{"compound": "Nb₂Pd", "space_group": "Fmmm", "method": "TM", "ΔHf [eV per atom]": -0.23}
{"compound": "α-BaCu₂Se₂", "method": "PBEsol", "conduction-band effective mass [mₑ]": 0.15}
{"compound": "Zr3Ga2", "space_group": "P4/mbm", "method": "MACE-MPA-0 (machine-learned potential)", "volume [Å³/atom]": 20.2, "experiment": "volume = 19.94 Å³/atom (diffraction)"}
{"compound": "Au3In2", "space_group": "P-3m1", "method": "LDA (VWN)", "density of states within about 0.2 eV of the Fermi energy [states/eV per atom]": 0.282}